DFT-PBEsol run on Nb2V2C3Si [P3m1, No. 156] finished: ΔEf = -0.58 eV atom⁻¹
DFT-r2SCAN run on LaTaN2O [Pmc21] finished: cell length a = 8.151 Å, lattice constant b = 5.704 Å, unit-cell edge length c = 5.732 Å
PBE0 run on Bi2Pb2Se5 [P-3m1, No. 164], In on the Pb site (In_Pb), 1 in every 8 substituted (remark: doubtful: the run may have ended in a false, metastable or unconverged electronic or spin state) finished: computed width of the largest electronic gap close to EF = 0.740 eV, computed HOMO-LUMO energy gap ΔEHL = 0.000 eV, total magnetization of the cell = 0.500 μB, largest atomic spin magnetic moment = 0.146 μB
DFT-HSE06 run on BaIrGaO6 [P312], neutral O vacancy, 27-atom cell finished: density of electronic states g(E) within roughly 0.4 eV on either side of the Fermi level = 0.177 states/eV per atom
DFT-r2SCAN run on zinc-blende FeN [F-43m] finished: atomic volume = 9.3 Å^3/atom; vs measured: volume = 9.99 Å³/atom (diffraction)
r²SCAN+D4 run on LiNaK2Te2 [P-4m2, No. 115], neutral Na self-interstitial (Na_i), 24 atoms/cell finished: computed width of the largest electronic gap close to EF = 2.714 eV, computed HOMO-LUMO energy gap ΔEHL = 0.000 eV
DFT-r2SCAN run on LiCa2Y3S6 [C2/m] finished: density of electronic states g(E) within roughly 0.4 eV on either side of the Fermi level = 0.296 states/eV per atom, isotropic shear modulus μ (Hill approximation) = 46.78 GPa, aggregate Young's modulus Y (VRH) = 114.8 GPa, mixing enthalpy with respect to R-3m CaYS2 and R-3m LiYS2 = -5.788 meV atom⁻¹, Hill-averaged Poisson ratio = 0.227, longitudinal sound speed in the polycrystalline material = 6.133 km s⁻¹
r²SCAN+rVV10 run on VMoWSe6, 2D form finished: electron affinity (EA) = 5.24 eV